DFT results

formula  space group  system  expt.  method  remark  result
Sc2GaAlN4  C2/m, No. 12  -  -  HSE06 hybrid DFT  -  theoretical max. energy gap near EF 2.296 eV; theoretical occupied-unoccupied gap 2.296 eV
Cs2GeSb2  C2/c, No. 15  -  -  TPSSh  -  theoretical max. energy gap near EF 1.055 eV; theoretical occupied-unoccupied gap 1.055 eV
Ga2SiSe  I-42d, No. 122  sulfur incorporated on the selenium sublattice (S_{Se}), site fraction 1/16  -  DD-r2SCANH  -  theoretical max. energy gap near EF 1.806 eV; theoretical occupied-unoccupied gap 1.806 eV
InGa2AlS6  C2/c, No. 15  neutral sulfur vacancy defect (Vac_{S}) (next to 1 Al, 1 Ga and 1 In), 40-atom host supercell  -  DD-r2SCANH  -  theoretical max. energy gap near EF 2.295 eV; theoretical occupied-unoccupied gap 2.295 eV
KNa2YI6  R3, No. 146  neutral hydrogen interstitial defect (H_{i}), 30-atom host supercell  -  revM11  -  theoretical max. energy gap near EF 6.852 eV; theoretical occupied-unoccupied gap 6.852 eV; net magnetic moment of the simulation cell (spin only) 1 μ_B; maximum local spin moment 0.258 μ_B
Zn3SSeTe  Pm, No. 6  arsenic incorporated on the tellurium sublattice (As_{Te}) (site 1 of 2), site fraction 1/4  -  TM  -  theoretical max. energy gap near EF 0.852 eV; theoretical occupied-unoccupied gap 0.000 eV
KCdBiCl6  P312  neutral Cl interstitial, 27-atom cell  -  DFT (PBEsol)  -  theoretical max. energy gap near EF 2.816 eV; theoretical occupied-unoccupied gap 0.735 eV
LaAgCdP2  P3m1, No. 156  neutral cadmium vacancy defect (Vac_{Cd}), 45-atom host supercell  -  HSE06 hybrid DFT  -  theoretical max. energy gap near EF 1.048 eV; theoretical occupied-unoccupied gap 0.000 eV
Zn3Mo2O9  P21/m  Rh substituting for Zn (site 3 of 3), 1 in 6  -  HSE06 hybrid DFT  -  theoretical max. energy gap near EF 3.049 eV; theoretical occupied-unoccupied gap 3.049 eV; net magnetic moment of the simulation cell (spin only) 1 μ_B; maximum local spin moment 0.706 μ_B
ferroelectric LiTaO3  R3c, No. 161  -  band gap = 4.7 eV  TASK  -  theoretical max. energy gap near EF 4.913 eV; theoretical occupied-unoccupied gap 4.913 eV
3R-CuAlO2  -  iron incorporated on the copper sublattice (Fe_{Cu}), doped with 25% iron  -  HSE06 hybrid DFT  doubtful: the run may have ended in a false, metastable or unconverged electronic or spin state  theoretical max. energy gap near EF 0.725 eV; theoretical occupied-unoccupied gap 0.725 eV; maximum local spin moment 2.458 μ_B
Ca3Lu4O9  R3  S substituting for O (site 3 of 3), 3.7% S  -  HSE06 hybrid DFT  -  theoretical max. energy gap near EF 4.787 eV; theoretical occupied-unoccupied gap 4.787 eV
K3WO3F3  R3, No. 146  barium incorporated on the potassium sublattice (Ba_{K}) (site 2 of 3), site fraction 1/12  undoped K3WO3F3 (phase not stated): band gap = 4.3 eV (single crystal, inter-band transition energy)  r2SCAN+D3(BJ)-ATM  -  theoretical max. energy gap near EF 4.660 eV; theoretical occupied-unoccupied gap 0.078 eV
Cs2SrMnBr6  P-3m1, No. 164  neutral bromine vacancy defect (Vac_{Br}), 30-atom host supercell  -  DD-r2SCANH  -  theoretical max. energy gap near EF 4.594 eV; net magnetic moment of the simulation cell (spin only) 16 μ_B; maximum local spin moment 4.757 μ_B
GeCu2O4  C2/c  -  GeCu2O4 (I41/amd): ordered moment = 0.89 μB (for Cu, 2 K, neutron powder diffraction)  SCAN0  -  theoretical max. energy gap near EF 4.841 eV; theoretical occupied-unoccupied gap 4.841 eV; maximum local spin moment 0.791 μ_B
BeSiSb2  I-42d  Ge substituting for Si, 10% Ge  -  HSE06 hybrid DFT  -  theoretical max. energy gap near EF 0.846 eV; theoretical occupied-unoccupied gap 0.846 eV
GaBP2  P3m1, No. 156  -  -  HSE06 hybrid DFT  -  theoretical max. energy gap near EF 0.968 eV; theoretical occupied-unoccupied gap 0.968 eV
monoclinic LaTaO4  -  -  -  GW (G₀W₀@r2SCAN)  -  theoretical max. energy gap near EF 5.246 eV; theoretical occupied-unoccupied gap 5.246 eV
ZnGeO3  Pnma, No. 62  -  -  DD-RSH-CAM  -  theoretical max. energy gap near EF 5.486 eV; theoretical occupied-unoccupied gap 5.486 eV
Bi2Ge3O9  P63/m  Ir substituting for Ge, 1 in 6  -  r2SCAN meta-GGA  -  theoretical max. energy gap near EF 1.073 eV; theoretical occupied-unoccupied gap 1.073 eV
Pb7Se5Te2  C2/m, No. 12  -  -  HISS  -  theoretical max. energy gap near EF 0.892 eV; theoretical occupied-unoccupied gap 0.892 eV
OsSbTe  P21/c, No. 14  -  -  HISS  -  theoretical max. energy gap near EF 1.830 eV; theoretical occupied-unoccupied gap 1.830 eV
MgGeP2  I-42d  Ni substituting for Ge, 1 in 8  undoped MgGeP2 (sphalerite, F-43m): band gap = 2.0 eV  DSH  doubtful: a hybrid seldom loses a moment, so this one has probably kept a false state from its start  theoretical max. energy gap near EF 1.256 eV; theoretical occupied-unoccupied gap 0.000 eV; net magnetic moment of the simulation cell (spin only) 0.000 μ_B; maximum local spin moment 0.949 μ_B
Ga2Al2AsSb3  Pm, No. 6  tellurium incorporated on the arsenic sublattice (Te_{As}) (next to 1 Al and 3 Ga), site fraction 1/4  -  WC  -  theoretical max. energy gap near EF 0.386 eV; theoretical occupied-unoccupied gap 0.000 eV
SrCaZn2As3  P-1  neutral As vacancy (7-fold site), 28-atom cell  -  HSE06 hybrid DFT  -  theoretical max. energy gap near EF 0.564 eV; theoretical occupied-unoccupied gap 0.000 eV
IrMnO4  I41md, No. 109  neutral interstitial oxygen (O_{i}), 24-atom host supercell  -  CAM-B3LYP  doubtful  theoretical max. energy gap near EF 4.273 eV; theoretical occupied-unoccupied gap 4.273 eV; net magnetic moment of the simulation cell (spin only) 0.000 μ_B; maximum local spin moment 2.872 μ_B
InGaAl2P4  R3m, No. 160  -  -  PBE0  -  theoretical max. energy gap near EF 2.618 eV; theoretical occupied-unoccupied gap 2.618 eV
GaAlAs2  P3m1, No. 156  -  -  LAK  -  theoretical max. energy gap near EF 1.661 eV; theoretical occupied-unoccupied gap 1.661 eV
Al2NP  Pmc21  C substituting for P, 6.25% C  -  HSE06 hybrid DFT  doubtful: the cell isn't fully relaxed  theoretical max. energy gap near EF 1.217 eV; theoretical occupied-unoccupied gap 0.000 eV
BaCaBiBr  R-3m, No. 166  -  -  HSE06 hybrid DFT  -  theoretical max. energy gap near EF 2.453 eV; theoretical occupied-unoccupied gap 2.453 eV
Zn8NiP15  P1, No. 1  -  -  HSE06 hybrid DFT  -  theoretical max. energy gap near EF 0.557 eV; theoretical occupied-unoccupied gap 0.000 eV
wurtzite MgTe  -  ruthenium incorporated on the magnesium sublattice (Ru_{Mg}), site fraction 1/18  undoped MgTe (β, wurtzite, P63mc): band gap = 3.49 eV (direct)  DFT (PBEsol)  doubtful  theoretical max. energy gap near EF 0.569 eV